DFT results

MgZrF$_{6}$ (P4/mmm, No. 123), +2.4% isotropic strain within the (001) plane
functional: r2SCAN meta-GGA
volume: 17.4 Å³/atom

Al$_{2}$PN (Amm2, No. 38)
functional: r²SCAN+rVV10
density: 2.689 g/cm³
mean distance to the nearest neighbour: 1.929 Å
lattice constant a: 3.637 Å
lattice constant b: 5.621 Å
lattice constant c: 5.977 Å
mean distance from the Al site to its first shell of neighbours: 1.864 Å

Cd$_{2}$NiC$_{10}$N$_{4}$O$_{8}$H$_{14}$Cl$_{4}$ (P-1, No. 2)
functional: DFT (PBEsol)
remark: without LO-TO splitting
top optical phonon: 3299 cm-1

PbCd$_{2}$SeTe$_{2}$ (P3m1, No. 156)
functional: DFT (PBEsol)
volume: 35.3 Å³/atom

Sc$_{6}$Co$_{2}$Ru$_{3}$ (Immm, No. 71)
functional: SOGGA
volume: 16.6 Å³/atom

AuCuZn$_{2}$ (Pmmn, No. 59)
functional: vdW-DF3-opt1
volume: 14.0 Å³/atom
experiment: AuCuZn2 (Fm-3m): volume 14.38 Å³/atom (diffraction)

Au4Cu (I4/mmm)
functional: EAM (force field)
remark: without LO-TO splitting
top optical phonon: 178 cm-1

Ba$_{2}$TiSnO$_{6}$ (P4/mmm, No. 123)
functional: PET-MAD-S 1.6+D3(BJ) (machine-learned potential)
bulk modulus: 166 GPa

Pd$_{3}$Te$_{2}$ (Cmcm, No. 63)
functional: rSCAN
remark: doubtful: it includes the strain energy of another functional's geometry
energy of formation: -0.33 eV/atom

Ba$_{2}$SrIrSe$_{6}$ (Fm-3m, No. 225)
functional: HSE06 hybrid DFT
remark: doubtful: it includes the strain energy of another functional's geometry
energy of formation: -1.08 eV/atom

Sc4Au3Cu (P4/mmm)
functional: vdW-DF3-opt1
volume: 18.4 Å³/atom

BaSrMnZn2As2O2 (I4mm), (001) in-plane biaxial strain of -0.5%
functional: BEEF-vdW
remark: doubtful: the average over energy may be far from the value at the Fermi level itself, and can even change the other way
density of states within about 0.2 eV of the Fermi level: 0.258 states/eV per atom
spin polarisation near the Fermi level: -66.77 %